crystal & space group & case & method & remark & result & observed \\
\hline
Al1 C2 Mo1 Ti2 & P6$_{3}$mc & ε$_{biax}$ = -2% in the (11$\bar{2}$0) plane & PET-OMat-S (machine-learned potential) & - & volume 12.1 Å³/atom & - \\
rock salt InSe & - & - & PBE+D3(BJ) & - & energy of formation -0.46 eV/atom & InSe (phase not stated): formation enthalpy -118 kJ/mol (powder, 298.15 K, uncertainty 13 kJ/mol, auxiliary data not documented, oxygen combustion calorimetry) \\
alpha-cristobalite SiO$_{2}$ & - & - & rigid-ion Morse (force field) & - & shear modulus (Hill average) 38.96 GPa; Young's modulus (Hill average) 66.47 GPa; elastic constant C11 61.24 GPa; elastic constant C12 8.71 GPa; elastic constant C13 -4.92 GPa; elastic constant C33 40.70 GPa & shear modulus 39.1 GPa (low cristobalite), Young's modulus 65 GPa (low cristobalite, 296 K), C11 59.4 GPa (single crystal, Brillouin scattering), C12 3.8 GPa (Brillouin scattering), C13 -4.4 GPa (Brillouin scattering), C33 42.4 GPa (Brillouin scattering) \\
Mo2 S3 Se1 & P2$_{1}$/m & uniaxial strain ε = +0.5% along [010] & optB88-vdW & - & calculated band gap 0.71 eV & Mo2 S3 Se1 (alloy, P63/mmc): optical gap 1.79 eV (1 layer, photoluminescence) \\
Al2 P1 Sb1 & R3m & [1$\bar{1}$00]–[11$\bar{2}$0] shear strain: +1.2% & DFT (PBE) & doubtful: the gap is so narrow that the bands may be inverted & hole mass (harmonic mean over directions) 0.227 m_e & - \\
C2 Si1 Zr1 & P6$_{3}$mc & - & DFT (PBE) & - & lattice constant a 3.380 Å; lattice constant c 10.90 Å; density 4.415 g/cm³; mean distance to the nearest neighbour 1.964 Å & - \\
Sc3GaN4 & P4/mmm & - & DFT-LDA & - & volume 10.5 Å³/atom & - \\
Si-II & - & - & LAK & - & lowest optical phonon at the zone centre (negative if imaginary) 123.8 cm⁻¹ & - \\
Cr1 Cs1 S2 & R$\bar{3}$m & - & DFT (PBEsol) & - & hole mass (harmonic mean over directions) 1.294 m_e & - \\
Br2 Li1 Na1 & P4/mmm & - & PET-MAD-S 1.6 (machine-learned potential) & without LO-TO splitting & top optical phonon 188 cm-1 & - \\
Ti3S4Te2 & P-3m1 & - & DFT-LDA & doubtful: it includes the strain energy of another functional's geometry & energy of formation -1.19 eV/atom & - \\
vacancy-ordered double perovskite Cs$_{2}$HfCl$_{6}$ & - & ε$_{biax}$ = +1.5% in the (110) plane & DFT (PBEsol) & doubtful & hole mass (harmonic mean over directions) 1.918 m_e & - \\
Al1 As4 Ga2 In1 & Cm & uniaxial strain ε = -0.75% along [001] & TASK & doubtful & mean electron mass 0.19 m_e & - \\
Ge1 Si5 Sn2 & Cm & - & GFN1-xTB (tight binding) & without LO-TO splitting & top optical phonon 458 cm-1 & - \\
Ge5 N8 Si1 & F$\bar{4}$3m & ε$_{biax}$ = -1% in the (001) plane & DFT (PBEsol) & - & volume 9.6 Å³/atom & - \\
S4 Se4 Sn3 W1 & - & 2D form & DFT (PBE) & doubtful: it includes the strain energy of another functional's geometry & energy of formation -0.16 eV/atom & - \\
Al2 In1 P3 & I$\bar{4}$m2 & - & HSE06 hybrid DFT & - & calculated smallest direct gap 2.544 eV & - \\
F1 N1 Ta1 & Cmmm & - & MACE-MPA-0 (machine-learned potential) & - & volume 12.8 Å³/atom & - \\
HgZnS2 & P63mc & +0.75% uniaxial strain along [1-100] & r2SCAN meta-GGA & - & hole mass (harmonic mean over directions) 0.281 m_e; energy relative to the unstrained cell 0.219 meV/atom; uniaxial stress, positive in tension 0.466 GPa & - \\
InGaN2 & P3m1 & - & revPBE & - & energy of formation -0.11 eV/atom & - \\
Ga4 Se3 Te1 & P3m1 & uniaxial strain ε = -0.5% along [0001] & PBE+D3(BJ) & - & lattice constant a 3.859 Å; lattice constant c 15.88 Å; density 5.215 g/cm³; mean distance to the nearest neighbour 2.486 Å; shortest distance from Ga to its first shell of neighbours 2.435 Å; longest distance from Ga to its first shell of neighbours 2.620 Å & - \\
Cl3 Ni1 Rb1 & P6$_{3}$/mmc & uniaxial strain ε = +2% along [0001] & r2SCAN meta-GGA & - & largest spin moment on one atom 1.577 μB; energy relative to the unstrained cell 1.557 meV/atom; uniaxial stress, positive in tension 1.156 GPa & unstrained Cl3 Ni1 Rb1 (P63/mmc): ordered moment 1.6 μB (for Ni, extrapolated to 0 K) \\
Hf1 Nb3 Se8 & Cmmm & - & MACE-MPA-0 (machine-learned potential) & - & energy of formation -0.75 eV/atom & - \\
Cd1 O10 S2 V2 & Fddd & - & PBE+U & - & net moment 0.25 μB/atom & - \\
In2 S1 Se1 & Pmn2$_{1}$ & - & SevenNet-0 (machine-learned potential) & - & bulk modulus 24 GPa & - \\
AgMo7 & Im-3m & - & EAM (force field) & - & volume 15.9 Å³/atom & - \\
Ge9 Sn1 & R3m & - & DFT (PBE) & doubtful: it includes the strain energy of another functional's geometry & energy of formation 0.05 eV/atom & - \\
Re1 S1 Te3 V1 & P3m1 & - & r²SCAN+D3(BJ) & - & volume 22.8 Å³/atom & - \\
anatase-type ZrO$_{2}$ & - & ε$_{biax}$ = -3% in the (110) plane & DFT-LDA & doubtful & hole mass (harmonic mean over directions) 1.028 m_e & - \\
As2 O9 Sr2 V1 & Cc & - & PBE+U & - & volume 13.6 Å³/atom & - \\
Cs2SnI6 & Fm-3m & - & PBE+D3(BJ) & - & lowest optical phonon at the zone centre (negative if imaginary) 12.07 cm⁻¹ & - \\
Br1 Cl1 Na2 & P4/mmm & - & DFT (PBE) & - & elastic constant C11 70.04 GPa; elastic constant C12 0.60 GPa; elastic constant C13 1.10 GPa; elastic constant C33 68.27 GPa; elastic constant C44 -4.11 GPa & - \\